Calculated properties

formula, symmetry, system, method, result, experimental value
cesium strontium scandium iodide CsSrScI6, "P312, trigonal", -, PBEsol, theoretical bandgap energy 2.66 eV, -
AuSbSe2, "R-3m, rhombohedral", -, PBEsol, C13 73.51 GPa; C33 94.04 GPa; C44 25.96 GPa; Hill-averaged Poisson ratio 0.389; polycrystalline longitudinal elastic wave velocity v_l 3.542 km/s; shear sound speed (polycrystalline) 1.512 km/s, -
zinc sulfide, "P3m1, trigonal", -0.5% biaxial strain in the (10-10) plane, PBEsol, cell volume per atom 19.1 Å^3/atom, "unstrained ZnS (8-layer polytype, P63mc): volume = 19.71 Å³/atom (diffraction)"
PtNiAgAl3 intermetallic, "P4mm, tetragonal", -, LDA, electronic DOS in a window of about ±0.2 eV centered on the Fermi energy 0.290 states/eV per atom, -